SrFe3(PO4)3 (Imma): theory against experiment

### Volume
| source | value | notes |
|---|---|---|
| expt. | 12.06 Å³/atom | diffraction |
| r²SCAN+U | 12.16 Å³/atom | calculated |